According to PBEsol, Na3TaSe2S2 (space group No. 42) has an ε(0) of 6. At the OFR2 level, TiWPtAl3 (space group No. 38) shows a DOS near EF (about ±0.2 eV) of 0.356 states/eV per atom. According to r²SCAN, Sr4Au6GaSi (space group No. 42) (remark: doubtful: the cell and its end members may not have kept one structure) has an energy of mixing ΔE_mix (reference states: Sr2Au3Ga and Sr2Au3Si, both in space group Pmm2) of -3.704 meV atom⁻¹. According to HSE06, YCuP2 (space group No. 119) has a V/N of 18 A^3/atom. Experimentally, YCuP2 (Cmme) has a volume of 17.13 Å³/atom (diffraction). At the HSEsol level, W2RuN (space group No. 187) shows a DOS near EF (about ±0.2 eV) of 0.382 states/eV per atom and a ⟨vF⟩ of 5.248 10⁵ m/s. At the r²SCAN level, Ag2NaInI4 (space group No. 10) shows an Ag-site bond length averaged over the 6 nearest neighbours of 3.097 Å. At the r²SCAN level, MgCoNi2C (space group No. 123) shows an enthalpy of formation of -0.1 eV/atom. According to MACE-MPA-0 (machine-learned potential), LiFeZrSnO6 (space group No. 146) (remark: not the ground state) has a compression modulus of 128 GPa. At the PBEsol level, MgCd3Te3S (space group No. 8) shows a compression modulus of 44 GPa. At the LDA level, Zr3SeS2H3Cl3 (space group No. 8) (remark: doubtful: it includes the strain energy of another functional's geometry) shows an enthalpy of formation of -1.5 eV/atom. At the r2SCAN-L level, SrCaPb2TeSe2S (space group Pm) shows an enthalpy of formation of -1.4 eV/atom. At the PBEsol level, wurtzite beryllium sulphide (pressure: 1.5 GPa) shows a V/N of 14 A^3/atom.